DFT results

Formula; Space group; System; Theory; Remark; Result; measured
orthorhombic AlGaInSb3; Imm2; -; DFT-HSE06; -; computed VBM–CBM gap 0.91 eV; -
hexagonal IrLi; P-6m2; -; DFT-PBEsol; doubtful; "300 K lattice-scattering resistivity along c 1604 μΩ cm; 300 K electron mean free path 9.176 nm"; -
tetragonal ordered Mg2Si0.5Sn0.5; P4/mmm; -; DFT-HSE06; -; atomic volume 23.5 Å^3/atom; -
tetragonal LaOBr; P4/nmm; -; DFT-PBEsol; -; static dielectric constant 15.3; LaOBr (tetragonal layered, P4/nmm): static permittivity = 9 (nanostructure, along c, 300 K, Dirac point shift in dual-gated graphene field-effect devices)
monoclinic CdAg2GeTe3Se; Cm; -; DFT-r2SCAN; -; "highest Gamma-point phonon wavenumber of the calculated cell 239.0 cm⁻¹; E_mix (ref. Ag2CdGeTe4 and Ag2CdGeSe4, both I-42m) 6.299 meV per atom"; -
tetragonal ordered WNbGe1.5Si2.5; P4mm; -; DFT (LDA); -; computed VBM–CBM gap 0.00 eV; -
Ag2SnH6; P-3m1; -; DFT-PBEsol; -; lowest optical-branch frequency at the BZ center (negative for an imaginary mode) -308.6 cm⁻¹; -
tetragonal Al3Nb2; P4/m; -; HISS+SOC; -; atomic volume 16.2 Å^3/atom; -
trigonal Ga2Ni2LaMg; P-3m1; -; DFT-r2SCAN; -; electron-phonon resistivity at 300 K 27.3 μΩ cm; -
tetragonal Ga3Nb; I4/mmm; +1.6% uniaxial strain along [001], other dimensions held; HSEsol; without LO-TO splitting; highest phonon wavenumber at q = 0 (without LO–TO splitting) 257 cm⁻¹; -
tetragonal ordered Ga2CS0.5Se0.5; I-4; -; HSE12s; -; electron effective mass 0.31 m0; -
tetragonal SnLi2MgTe4; I-4; at 3 GPa; DFT-HSE06; -; computed VBM–CBM gap 1.90 eV; -
orthorhombic ordered Ba0.5Sr0.5CuSb; Imm2; -; r2SCAN+SOC; -; computed VBM–CBM gap 0.00 eV; -
monoclinic AgKAsCl6; C2; -; optB88-vdW; -; atomic volume 28.3 Å^3/atom; -
NaLuO2; P63/mmc; +2% uniaxial strain along [1-100], other dimensions held; DFT-HSE06; -; computed minimum direct band gap 5.143 eV; -
triclinic K3Rb2CsTeS2Se3; P1; -; vdW-DF3-opt1; -; atomic volume 36.0 Å^3/atom; -
orthorhombic Mo2HfO; Cmmm; -; MACE-MPA-0 (machine-learned potential); "doubtful: it relaxed to a cell whose proportions differ from the given one's by over 8%; without LO-TO splitting"; highest phonon wavenumber at q = 0 (without LO–TO splitting) 535 cm⁻¹; -
monoclinic Sn2AuPd2; C2/m; -; DFT-PBEsol; -; D(E) averaged from about 0.4 eV below to about 0.4 eV above EF 0.304 states/eV per atom; -
monoclinic Ti6CdLi2C3; Cm; -; PET-OMat-S (machine-learned potential); -; bulk modulus 80 GPa; -
hexagonal ordered Si0.5Sn0.5; P-6m2; -; TM; -; atomic volume 26.6 Å^3/atom; -
rhombohedral InSb3Se4Te2; R3m; -; DFT (LDA); -; atomic volume 26.9 Å^3/atom; -
GaSb3Se4Te2; R3m; +0.8% biaxial strain in the (0001) plane; optB88-vdW; -; atomic volume 29.0 Å^3/atom; -
monoclinic Sn6SiGe5; Cm; -; DFT-HSE06; -; bulk modulus 56 GPa; -
orthorhombic Al4PtNi3; Pmmm; on the lattice of Ru3PtAl4; DFT-HSE06; -; lowest optical-branch frequency at the BZ center (negative for an imaginary mode) 32.58 cm⁻¹; -
rhombohedral Au3La3SbAs2H3; R3; -; vdW-DF2; -; atomic volume 22.0 Å^3/atom; -
Li5AgIn2Al4Se12; I-4; -; r2SCAN+D3(BJ); -; heat of formation -1.10 eV/atom; -
orthorhombic V3Ta2; Fmmm; at 4 GPa; DFT-PBEsol; -; atomic volume 14.6 Å^3/atom; -
hexagonal Nb2AlB6; P6/mmm; on the lattice of MgNb2B6; DFT-HSE06; -; computed VBM–CBM gap 0.00 eV; -
orthorhombic TiNb2C3; Immm; -; DFT-r2SCAN; -; "λep 0.670; 300 K electron mean free path 4.787 nm"; -
rhombohedral IrRbS2; R3m; -; DFT-r2SCAN; -; atomic volume 21.3 Å^3/atom; -
monoclinic TiMgNa2Te4; P2/m; -; r2SCAN+SOC; -; atomic volume 27.8 Å^3/atom; -
monoclinic Ga5InSe5S; Cm; -; r2SCAN+D3(BJ); -; lowest optical-branch frequency at the BZ center (negative for an imaginary mode) 55.91 cm⁻¹; -